Simulation summary

Calculations on Hf3Sb2N2 (R-3m) with DFT-r2SCAN yield a volume of 18 Å³ per atom.
Calculations on Heusler NdAg2In with DFT-r2SCAN yield a volume of 22 Å³ per atom. As measured, it has a volume of 21.84 Å³/atom (diffraction).